Calculated properties

Compound  Space group  Case  Theory  Remark  Result  experiment
MgBi4O8  No. 1  Sn incorporated on the Bi sublattice (Sn(Bi)) (site 3 of 4), 1 in 8  DFT (PBEsol)  -  calculated largest energy gap near the Fermi level 1.515 eV; calculated gap between the highest occupied and lowest unoccupied levels 0.000 eV  -
cubic Hf3N4  I-43d  Ti substituting for Hf, 1 in 12  MS0  -  calculated largest energy gap near the Fermi level 1.058 eV; calculated gap between the highest occupied and lowest unoccupied levels 1.058 eV  undoped Hf3N4 (I-43d): band gap 2.05 eV (soft X-ray absorption and emission spectroscopy)
stannite-type Cu2CdSiTe4  -  Ge incorporated on the Cu sublattice (Ge(Cu)), 1 in 8  HSE06 hybrid DFT  -  calculated largest energy gap near the Fermi level 0.683 eV; calculated gap between the highest occupied and lowest unoccupied levels 0.000 eV  -
CuSn2GaO4  C2/m  neutral Cu vacancy, 32-atom cell  HSE06 hybrid DFT  -  calculated largest energy gap near the Fermi level 1.560 eV; calculated gap between the highest occupied and lowest unoccupied levels 0.000 eV  -
RbSn2Cl5  No. 140  -  r2SCANh  -  calculated largest energy gap near the Fermi level 3.882 eV; calculated gap between the highest occupied and lowest unoccupied levels 3.882 eV  -
AgMnInTe3  No. 1  I incorporated on the Te sublattice (I(Te)) (next to 1 Ag, 1 In and 2 Mn), 1 in 18  M06-SX  doubtful: the moment doesn't fit the electron count, so bands are partly filled on this k-mesh  calculated largest energy gap near the Fermi level 0.898 eV; calculated gap between the highest occupied and lowest unoccupied levels 0.000 eV; total spin moment ms of the cell 0.500 μ_B; maximum spin magnetic moment on a single atom 4.537 μ_B  -
Ba2GaSnP  No. 2  neutral Ba vacancy (V(Ba)) (3-fold site), 30-atom cell  HSE06 hybrid DFT  doubtful: the moment doesn't fit the electron count, so bands are partly filled on this k-mesh  calculated largest energy gap near the Fermi level 0.332 eV; calculated gap between the highest occupied and lowest unoccupied levels 0.000 eV; total spin moment ms of the cell 1 μ_B; maximum spin magnetic moment on a single atom 0.229 μ_B  -
orthorhombic AgCNS  -  Sn incorporated on the Ag sublattice (Sn(Ag)), 1 in 8  HSE06 hybrid DFT  -  calculated largest energy gap near the Fermi level 1.417 eV; calculated gap between the highest occupied and lowest unoccupied levels 0.967 eV; total spin moment ms of the cell 1 μ_B; maximum spin magnetic moment on a single atom 0.297 μ_B  AgCNS (C2/c): band gap 3.4 eV (powder, nanostructure, diffuse reflectance)
Ga5Al3Se4S4  No. 156  P incorporated on the S sublattice (P(S)) (site 1 of 4), 1 in 12  HSE06+D3(BJ)  -  calculated largest energy gap near the Fermi level 0.789 eV; calculated gap between the highest occupied and lowest unoccupied levels 0.098 eV; maximum spin magnetic moment on a single atom 0.235 μ_B  -
Sr2CaWN4  No. 31  Nb incorporated on the W sublattice (Nb(W)), 1 in 4  DFT (PBEsol)  -  calculated largest energy gap near the Fermi level 2.139 eV; calculated gap between the highest occupied and lowest unoccupied levels 0.000 eV  -
Zn2GeSiN4  I-42m  -  HSE06 hybrid DFT  -  calculated largest energy gap near the Fermi level 3.274 eV; calculated gap between the highest occupied and lowest unoccupied levels 3.274 eV  -
Al2NP  No. 31  neutral H interstitial (H(i)), 32-atom cell  r2SCAN meta-GGA  doubtful: the moment doesn't fit the electron count, so bands are partly filled on this k-mesh  calculated largest energy gap near the Fermi level 0.556 eV; calculated gap between the highest occupied and lowest unoccupied levels 0.000 eV  -